QSGW predicts that Ba₅Nb₄O₁₅ (P3̄m1, #164) (r2SCAN-optimized structure) has a calculated smallest direct gap of 5.44 eV. Experiment gives Ba5Nb4O15 (P-3m1) a smallest direct gap of 3.9 eV (powder, diffuse reflectance).

LDA gives ZnO (remark: without LO-TO splitting) a maximum zone-center phonon frequency (no LO-TO splitting) of 554 cm⁻¹. In the lab, it shows a highest zone-centre phonon of 551.7 cm⁻¹ (single crystal, 10 K, inelastic neutron scattering).

PBEsol-1/2 predicts that Sm₂Ti₂O₅S₂ (I4/mmm, #139) (r2SCAN-optimized structure) (remark: 4f levels left out) has a calculated smallest direct gap of 2.34 eV. In the lab, it shows a band gap of 2.0 eV.

PBE0 gives CrP₄ (C2/c, #15) a calculated band gap Eg of 1.69 eV.